Cr₂OSI₂ [No. 25] (under 1 GPa) was studied in B3LYP, where its highest spin moment of any atom equals 3.071 Bohr magnetons.

Within DFT (PBEsol), EuReSbBi [No. 139] is found to have a highest spin moment of any atom of 6.489 Bohr magnetons.

Within HSEsol, TiMn₃O₆ [No. 146] is found to have a highest spin moment of any atom of 3.985 Bohr magnetons.

SrTlMn₂F₇ [No. 74] was studied in PBE+U, where its highest spin moment of any atom equals 4.680 Bohr magnetons.

Experiment gives Li2MnO3 (monoclinic layered honeycomb, C2/m) an ordered moment of 2.29 μB (single crystal, for Mn, 10 K, single-crystal neutron diffraction). Li₂MnO₃ [No. 12] was studied in DFT-LDA (remark: not the ground state; doubtful: it relaxed to a cell whose proportions differ from the given one's by over 8%), where its highest spin moment of any atom equals 1.578 Bohr magnetons.

Experiment gives LaTiO3 (orthorhombically distorted perovskite, Pnma) an ordered moment of 0.46 μB (for Ti, neutron scattering). LaTiO₃ [No. 164] was studied in PBEsol+U, where its highest spin moment of any atom equals 0.733 Bohr magnetons.

Within PBE+U, CaMg2Fe2O5 [Cm] is found to have a highest spin moment of any atom of 3.710 Bohr magnetons.

BaGd2PtO5 [P4/mbm] was studied in PBE+U, where its highest spin moment of any atom equals 6.840 Bohr magnetons.